Simulation summary

Compound  Space group  System  Method  Bulk modulus [GPa]  measured
KHfTe2  R3m  -  PET-OMat-S (machine-learned potential)  33  -
cesium sodium arsenide (CsNa2As)  Fm-3m, cubic  -  DFT-LDA  24  -
Co-Pd-In compound CoPd4In5  P4/mmm, tetragonal  -  MACE-MPA-0 (machine-learned potential)  112  -
rubidium rhodium sulfide (RbRhS2)  R-3m, rhombohedral  -  DFT (PBEsol)  72  -
lutetium indium gallium nitride (Lu4InGaN2)  P-6m2, hexagonal  -  DFT (PBEsol)  105  -
Cs-Li-Tl-Bi compound CsLiTlBi  R3m, rhombohedral  -  MACE-MPA-0 (machine-learned potential)  15  -
In2CN2O2  P6_3/mmc, hexagonal  -  DFT (r2SCAN)  148  -
Sn2SiGeO8  I-4m2, tetragonal  -  DFT (r2SCAN)  214  -
ordered Si0.5Ge0.5  P-6m2, hexagonal  -  MACE-MPA-0 (machine-learned potential)  82  -
NpSb  P4/mmm  -  PET-OMat-S (machine-learned potential)  65  -
hafnium vanadium boride (Hf2VB6)  P6/mmm, hexagonal  -  DFT (r2SCAN)  264  -
CaMnSb2  P4/nmm  -  DFT (PBEsol)  47  -
barium lithium hafnium sulfide (Ba2Li2HfS5)  C2/m, monoclinic  -  DFT (r2SCAN)  46  -
silver antimony telluride (AgSbTe2)  Amm2, orthorhombic  -  DFT (PBEsol)  61  AgSbTe2 (rocksalt (B1), disordered Ag/Sb, Fm-3m): bulk modulus = 45 GPa (powder, 300 K, high-pressure X-ray diffraction)
hafnium gallium silicide (Hf6Ga2Si)  P4/mmm, tetragonal  -  MACE-MPA-0 (machine-learned potential)  104  -
yttrium scandium indium oxide (Y5ScIn2O2)  Amm2, orthorhombic  -  MACE-MPA-0 (machine-learned potential)  67  -
Ir-Ni compound Ir8Ni3  C2/m, monoclinic  -  PET-OMat-S (machine-learned potential)  300  -
AuZn  P21/m  -  DFT (r2SCAN)  131  AuZn (Pm-3m): bulk modulus = 138.4 GPa (single crystal, from measured elastic constants)
Mg2Cd3S4Se  Imm2, orthorhombic  -  PET-OMAD-S (machine-learned potential)  56  -
Li2PdBr6  R-3  -  r2SCAN+D3(BJ)  18  -
ordered MgS0.5Se0.5  I-42d, tetragonal  -  DFT (r2SCAN)  56  -
Ba-Sr-Ag-In compound Ba2SrAg3In9  Fmm2, orthorhombic  -  PET-MAD-S 1.6 (machine-learned potential)  46  -
Hf2MnIr2NiAl2  P-4m2  -  DFT (PBEsol)  208  -
Ir-Pb compound IrPb  P6_3/mmc, hexagonal  -  PET-MAD-S 1.6 (machine-learned potential)  128  -
rubidium copper magnesium sulfide (RbCuMgS2)  Cmme, orthorhombic  -  DFT (r2SCAN)  26  -
TaIr3Ga2  P4/mmm  at 5 GPa  DFT (r2SCAN)  291  -
Al6PAs5  R3, rhombohedral  -  DFT (PBEsol)  75  -
nickel thallium selenide (Ni3Tl2Se2)  R-3m, rhombohedral  -  PET-OMat-S (machine-learned potential)  52  -
BeZn4S3Se2  R3m, rhombohedral  -  DFT (PBEsol)  75  -
Ni-Cu-Al compound Ni2CuAl  P4/mmm, tetragonal  -  PET-OMat-S (machine-learned potential)  169  -
sodium calcium lanthanum bromide (NaCaLaBr6)  P3, trigonal  at the lattice parameters of NaPbLaBr6  MACE-MPA-0 (machine-learned potential)  27  -
TiGeO4  I-4, tetragonal  at the lattice parameters of SiGeO4  hybrid DFT (HSE06)  25  -